* cubic spinel Zn₂GeO₄ (#227): vdW-DF-C09 hole mass (harmonic mean over directions) 1.192 m_e
* W7Mo5 (C2/m), (100) surface, 13.3 Å film: HSE12s calculated band gap 0.00 eV
* Pd6Sn2P (P31m): r2SCAN+SOC density of states within about 0.4 eV of the Fermi level 0.263 states/eV per atom
* NbWS₂Se₂ (#156), neutral selenium vacancy (V_Se) (site 4 of 4), 48-atom cell, from the pure elements: PET-OMAD-S (machine-learned potential) (remark: doubtful: it includes the strain energy of another functional's geometry) defect formation energy 2.57 eV
* InAlSe2 (I4/mcm), (100) surface, 12.2 Å film: DFT-r2SCAN surface energy 0.16 J/m2
* Fe6Co2Pt (Immm): DFT-PBEsol density of states within about 0.4 eV of the Fermi level 0.780 states/eV per atom, spin polarisation near the Fermi level -45.83 %, largest spin moment on one atom 2.733 μB
* Ti₂IrSi₂ (#127): HISS calculated band gap 0.00 eV
* AlB₂As₃ (#119): DFT-PBEsol volume 16.4 Å³/atom
* ZrIr₂In(100) (#139), 8.6 Å film: DFT-HSE06 (remark: doubtful: it includes the strain energy of another functional's geometry) surface energy 2.17 J/m2
* RhAg₂F₈ (#12): DFT-r2SCAN density of states within about 0.4 eV of the Fermi level 0.533 states/eV per atom, spin polarisation near the Fermi level -35.98 %, largest spin moment on one atom 0.954 μB
* ordered K₀.₅Na₀.₅TaO₃ (#123): DFT-PBEsol (remark: doubtful: two programs disagree under PBEsol) energy of formation -2.73 eV/atom
* ZnSbI (#63), neutral iodine antisite on the zinc site (I_Zn), 30-atom cell: rVV10 (remark: doubtful) net spin moment of the cell 0.193 μB, largest spin moment on one atom 0.025 μB
* ordered PbSe₀.₅Te₀.₅ (#31): DFT-HSE06 calculated band gap 0.97 eV; vs lab value: PbSe0.5Te0.5 (alloy, Fm-3m): band gap = 0.3 eV (300 K, optical gap)
* Mg₄NiCu₂(0001) (#166), 7.0 Å film: HISS work function 3.29 eV
* Zr₂TaSe₆ (#148): rev-vdW-DF2 density of states within about 0.4 eV of the Fermi level 0.392 states/eV per atom
* hexagonal YInO₃ (#185), molybdenum-for-indium substitution (Mo_In), 1 in 6: DFT (LDA) (remark: doubtful: it includes the strain energy of another functional's geometry) substitution energy 1.11 eV
* ordered Cd₀.₂Zn₀.₈S(100) (#44), 7.7 Å film: DFT-r2SCAN electron affinity 3.58 eV
* V3Ir (Fm-3m): MACE-MPA-0 (machine-learned potential) energy of formation -0.39 eV/atom
* perovskite CaPbO₃(001), 11.3 Å film: HISS calculated smallest direct gap 2.079 eV
* Ca₅PdGa₂ (#69): OFR2 density of states within about 0.4 eV of the Fermi level 0.754 states/eV per atom
* LaNi₂Ga(11-20) (#166), 12.4 Å film: HSEsol density of states within about 0.2 eV of the Fermi level 0.514 states/eV per atom
* TaNb₂C₃ (#129): DFT-r2SCAN calculated band gap 0.00 eV
* Ga₄Al₂N₅P (#8), neutral gallium antisite on the aluminum site (Ga_Al) (next to 4 N), 36-atom cell: DFT-r2SCAN calculated widest gap near the Fermi level 0.327 eV, calculated gap between filled and empty levels 0.327 eV
* Ag₅Cu₄ (#139), nickel-for-copper substitution (Ni_Cu) (8-fold site), 25% Ni: r2SCAN+rVV10 density of states within about 0.4 eV of the Fermi level 0.390 states/eV per atom